DFT results

When Cs3W2Cl9 (R3m) is calculated with r2SCAN+U+rVV10, the mean atomic volume is 28.9 Å^3/atom. As measured, Cs3W2Cl9 (P63/mmc) has a volume of 28.83 Å³/atom (diffraction).

We ran DFT-PBE on Ba2LuBiO6 (I4/m) and found that its mean atomic volume is 15.9 Å^3/atom.

When AgSbS2 (Fdd2) is calculated with HSE06+D3, the mean atomic volume is 20.8 Å^3/atom. Experimentally, AgSbS2 (C2/c) has a volume of 23.17 Å³/atom (diffraction).

We ran r2SCAN+U on Na2NiRuO6 (P2_1/c) and found that its mean atomic volume is 10.6 Å^3/atom.